{"compound": "MgCd2Te3", "space_group": "Cc", "method": "r2SCAN+rVV10", "r2SCAN-BTE κl ∥ a at 300 K [W/mK]": 3.65, "r2SCAN lattice thermal conductivity κL in the b direction at 300 K from the phonon Boltzmann equation [W/mK]": 3.30, "lattice thermal conductivity κL in the c direction at 300 K from the phonon BTE with the r2SCAN functional [W/mK]": 3.57, "cutoff MFP giving half of the total lattice thermal conductivity at 300 K by the BTE with the r2SCAN meta-GGA [nm]": 171.4, "κL (avg., isotopically pure, 300 K, r2SCAN-BTE) [W/mK]": 3.52, "τ_4ph⁻¹/τ_tot⁻¹ for heat-carrying modes (r2SCAN-BTE, T = 300 K) [%]": 25.7}
{"compound": "ThSn2", "space_group": "Cmcm", "method": "r2SCAN+rVV10", "shear modulus [GPa]": 44, "modulus of elasticity [GPa]": 112}
{"compound": "NaCaTiTaO6", "space_group": "P21", "system": "temperature: 300", "method": "DFT-HSE06", "κph at 300 K along the most thermally conductive direction, from the BTE at the HSE06 level [W/mK]": 3.41, "average lattice thermal conductivity without isotope scattering at 300 K from the Boltzmann transport equation using HSE06 [W/mK]": 3.32, "Γ_4ph/Γ_total of heat-carrying modes (300 K, BTE, HSE06) [%]": 10.4, "phonon MFP at 50% of cumulative κL at 300 K from the HSE06 Boltzmann transport equation [nm]": 18.6, "κph(300 K) along a from HSE06 Boltzmann transport calculations [W/mK]": 3.28, "lattice thermal conductivity along the b axis at 300 K from the Boltzmann transport equation with HSE06 [W/mK]": 3.41}
{"compound": "Hf6CO2", "space_group": "P-31m", "method": "DFT-r2SCAN", "atomic volume [Å³/atom]": 16}
{"compound": "ordered ZnTe0.5Se0.5", "space_group": "P-4m2", "system": "temperature: 300, bands: hse06, carriers: electrons, doping: 19", "method": "r2SCAN's bands fitted to HSE06's (with spin-orbit coupling)", "HSE06+SOC band gap of the bands used [eV]": 1.73}
{"compound": "Rb2Hg(TeO3)2", "space_group": "C2/m", "method": "r2SCAN with the gap of HSE06, with independent particles", "k (film, λ = 532 nm)": 0.00, "thin-film refractive index (n) at λ = 532 nm": 1.89}
{"compound": "Fe6Al2C", "space_group": "P4/mmm", "method": "r2SCAN, from the optical spectrum", "plasma frequency of the Drude term [eV]": 2.58}
{"compound": "Mg2Pd3In", "space_group": "R-3m", "method": "DFT-r2SCAN", "spin polarization of the current (negative for minority spin) [%]": 0.00, "lowest intraband plasma frequency over all polarization directions [eV]": 4.10, "max. eigenvalue of the ωp tensor [eV]": 5.98, "ρ × λ [10⁻¹⁶ Ω m²]": 16.5, "ρλ along the best axis [10⁻¹⁶ Ω m²]": 11.3, "highest ρλ among the transport axes [10⁻¹⁶ Ω m²]": 21.5}
{"compound": "LaAgTe2", "space_group": "P3m1", "method": "Boltzmann equation in the hybrid HSE06", "off-diagonal share of the phonon thermal conductivity at 300 K calculated with HSE06 [%]": 6.18, "κL,max/κL,min at 300 K (HSE06, BTE)": 1.77, "lowest principal lattice thermal conductivity (LTC) at 300 K from an HSE06 phonon BTE calculation [W/mK]": 0.89, "HSE06 average phonon linewidth-to-frequency ratio at 300 K [%]": 4.4, "average lattice thermal conductivity at 300 K from the Boltzmann transport equation (HSE06) [W/mK]": 1.35}
{"compound": "LaTe3", "space_group": "Cmcm", "method": "rev-vdW-DF2", "theoretical density [g/cc]": 6.74, "formation energy with respect to competing phases [meV per atom]": -11, "electronic DOS g(EF) [per eV per atom]": 0.25, "experiment": "density 6.88 g/cm³ (orthorhombic (pseudotetragonal))"}
{"compound": "Cu2TeSe3", "space_group": "Cc", "method": "DFT-HSE06", "total magnetic moment per atom [μB per atom]": 0.0}
{"compound": "RaSr3Zr4O12", "space_group": "P4/mmm", "method": "r2SCANh, of the electrons alone, at long wavelengths", "double refraction": 0.001, "refractive index": 2.027}
{"compound": "BiSbTeSe2", "space_group": "R3m", "method": "DFT-HSE06", "theoretical VBM–CBM gap [eV]": 0.7, "experiment": "BiSbTeSe2 (tetradymite solid solution, R-3m): band gap 0.3 eV (77 K, scanning tunneling spectroscopy)"}
{"compound": "CaCu5-type SrCu5", "method": "DFT-r2SCAN", "ΔHf [eV/atom]": -0.1}
{"compound": "Ba3Cr2S6", "space_group": "R-3c", "system": "temperature: 300, mass of: S, mass: 79.0", "method": "Boltzmann equation in r2SCAN, with S's mass set to 79", "remark": "without scattering by spins", "Tr(κph)/3 at T = 300 K from the phonon Boltzmann equation at the r2SCAN level, with one atomic species assigned a different mass [W/mK]": 1.60, "r2SCAN Boltzmann-transport lattice thermal conductivity κl along the best-conducting direction at 300 K after mass substitution on one element [W/mK]": 1.95, "minimum over directions of the lattice thermal conductivity κl at 300 K from r2SCAN Boltzmann transport with mass substitution on one element [W/mK]": 1.43, "ratio of κph along the most conductive direction to that along the least conductive at 300 K with one element assigned a different mass (Boltzmann transport, r²SCAN meta-GGA)": 1.37, "isotopically pure average lattice thermal conductivity at 300 K (r2SCAN, BTE, one element's mass changed) [W/mK]": 1.61, "a-axis lattice thermal conductivity κ_lat at 300 K with mass substitution on one element (r2SCAN, phonon BTE) [W/mK]": 1.43}
{"compound": "Pr12MgNi6", "space_group": "Im-3", "method": "isotropic Eliashberg theory in r2SCAN", "r2SCAN superconducting transition temperature from isotropic Eliashberg theory including any spin-orbit correction [K]": 1.5}
{"compound": "Ba5Bi2O2", "space_group": "Ima2", "method": "r2SCAN+rVV10", "atomic volume [Å³/atom]": 35}
{"compound": "Dy5Mg2", "space_group": "I4/mmm", "method": "DFT-PBEsol", "theoretical density [g/cc]": 7.38, "formation energy with respect to competing phases [meV per atom]": 25, "electronic DOS g(EF) [per eV per atom]": 1.41}
{"compound": "Sm2InGe2", "space_group": "P4/mbm", "method": "r2SCAN+rVV10", "mean imaginary relative permittivity ε″ due to interband transitions in the 800–2500 nm range": 25.7, "mean absorption cross section per unit volume of a small sphere in water at wavelengths from 700 to 1350 nm [μm² per μm³]": 4.4, "mean absorption cross section per unit volume of a small sphere in water at wavelengths from 400 to 700 nm [μm² per μm³]": 11.9}
{"compound": "BaAg4Te3", "space_group": "Cmcm", "method": "DFT-HSE06", "theoretical VBM–CBM gap [eV]": 0.6}
{"compound": "Sr2Pd2Cd", "space_group": "Immm", "method": "DFT-r2SCAN", "shear modulus [GPa]": 23, "modulus of elasticity [GPa]": 60}
{"compound": "Rb2PdP2", "space_group": "Cmcm", "method": "DFT-r2SCAN", "ΔHf [eV/atom]": -0.6}
{"compound": "RbMg4P3", "space_group": "R-3m", "method": "strained cells' levels (r2SCAN, without spin-orbit coupling)", "deformation potential constant E1 for electrons [eV]": 3.8}
{"compound": "PdAg2S", "space_group": "Cmcm", "method": "Boltzmann equation in r2SCAN", "mean phonon Γ/ω at 300 K (r2SCAN BTE) [%]": 11.62}